Calculated properties

With r2SCAN meta-GGA, we obtain for orthorhombic InKSe [Cmcm] (remark: doubtful) a volume per atom of 29.1 Å3/atom.
With PET-OMat-S (machine-learned potential), we obtain for monoclinic MgSe2 [C2/m] a volume per atom of 25.2 Å3/atom.
Calculations on Hf3MoGa2 [P2/m] with HSE06 hybrid DFT yield a volume per atom of 18.2 Å3/atom.
With PET-MAD-S 1.6 (machine-learned potential), we obtain for trigonal SnInAgMg [P3m1] a volume per atom of 24.5 Å3/atom.
With DFT (PBEsol), we obtain for rhombohedral Al3CuTi2 [R-3m] a volume per atom of 14.9 Å3/atom.
With DFT (PBEsol), we obtain for monoclinic AlGaInP3 [Cm] a volume per atom of 21.8 Å3/atom.
With MACE-MPA-0 (machine-learned potential), we obtain for rhombohedral Ti3Ta2Ge [R-3m] a volume per atom of 16.5 Å3/atom.
Calculations on tetragonal PdPt2 [I4/mmm] with r2SCAN meta-GGA yield a volume per atom of 15.1 Å3/atom.
Calculations on cubic PtTi3 [Pm-3n] (at 1.5 GPa) with mBEEF yield a volume per atom of 15.5 Å3/atom. Experiment gives PtTi3 (Pm-3n) at ambient pressure a volume of 15.91 Å³/atom (diffraction).
With PET-OMat-S (machine-learned potential), we obtain for rhombohedral Bi2BeK4 [R-3m] a volume per atom of 43.4 Å3/atom.
With SCAN+rVV10, we obtain for hexagonal Nb2WC2Si [P63/mmc] a volume per atom of 12.5 Å3/atom.
Calculations on orthorhombic Zn4HgCdS2Te4 [C222] with r2SCAN meta-GGA yield a volume per atom of 27.3 Å3/atom.